When Pb3UO6 [Pnma] is calculated with r²SCAN (remark: without LO-TO splitting), the highest optical phonon frequency at Γ is 728 cm⁻¹.

When K3NaF4 [Pm-3m] is calculated with r²SCAN (remark: without LO-TO splitting), the highest optical phonon frequency at Γ is 253 cm⁻¹.

When silver tricyanomethanide [P-1] is calculated with r2SCAN+D4 (remark: without LO-TO splitting), the highest optical phonon frequency at Γ is 2286 cm⁻¹.

When NaLaO2 [P4/nmm] is calculated with r²SCAN (remark: without LO-TO splitting), the highest optical phonon frequency at Γ is 576 cm⁻¹.

When NaLi(BF4)2 [Pmma] is calculated with r²SCAN (remark: without LO-TO splitting), the highest optical phonon frequency at Γ is 1167 cm⁻¹.

We ran r²SCAN on LiSnAsTe [Pca21] (remark: without LO-TO splitting) and found that its highest optical phonon frequency at Γ is 331 cm⁻¹.

When sodium magnesium phosphate [I-4] is calculated with r2SCAN+rVV10 (remark: without LO-TO splitting), the highest optical phonon frequency at Γ is 1039 cm⁻¹.

We ran r2SCAN+rVV10 on GaAlF6 [R-3] (remark: without LO-TO splitting) and found that its highest optical phonon frequency at Γ is 678 cm⁻¹.

We ran r2SCAN+rVV10 on vanadium pentoxide [Pbcm] (remark: without LO-TO splitting) and found that its highest optical phonon frequency at Γ is 967 cm⁻¹. Experiment gives V2O5 (layered V2O5 (PDF 41-1426), Pmmn) a highest zone-centre phonon of 996 cm⁻¹ (powder, operando Raman spectroscopy).

When lithium zinc antimonide [F-43m] is calculated with r²SCAN (remark: without LO-TO splitting), the highest optical phonon frequency at Γ is 242 cm⁻¹.

When MgNb2W2O12 [R3] is calculated with r²SCAN (remark: without LO-TO splitting), the highest optical phonon frequency at Γ is 1017 cm⁻¹.

When Li2Pb2Te3 [R-3m] is calculated with r²SCAN (remark: without LO-TO splitting), the highest optical phonon frequency at Γ is 283 cm⁻¹.